Simulation summary

We ran DFT (r2SCAN) on hexagonal TmAgSi (P-62m, No. 189) and found that its incompressibility is 101 GPa.

We ran DFT (r2SCAN) on tetragonal TlAlAs2 (101) (I-42d, No. 122) and found that its ionisation energy is 4.89 eV.

We ran r²SCAN+rVV10 on trigonal YInP2 (P3m1, No. 156) and found that its density is 4.47 g/cm3, its energy above the convex hull of competing phases is 234 meV per atom and its crystal binding energy relative to isolated atoms is 4.41 eV atom⁻¹.

We ran DFT (PBEsol) on Ba4PbAcIn2O10 (P4/mmm) and found that its density is 7.31 g/cm3, its energy above the convex hull of competing phases is 52 meV per atom and its DOS at EF is 0.06 per eV per atom.

When tetragonal Pd6AuAl (P4/mmm, No. 123) is calculated with DFT (r2SCAN), the density is 11.91 g/cm3, the energy above the convex hull of competing phases is 13 meV per atom, the crystal binding energy relative to isolated atoms is 4.31 eV atom⁻¹ and the DOS at EF is 0.82 per eV per atom.

We ran DFT (LDA) on orthorhombic InGaO3 (Pna21, No. 33) and found that its average volume per atom is 10.3 Å^3/atom. In experiments on InGaO3 (P63/mmc), the volume is 11.42 Å³/atom (diffraction).

We ran r²SCAN+rVV10 on a neutral Zn vacancy in KZnHTe (P63mc) (Zn-rich) and found that its E_f is 1.61 eV.

When rhombohedral Li2Pt3P (R-3m, No. 166) is calculated with DFT (r2SCAN), the formation energy per atom is -0.71 eV atom⁻¹.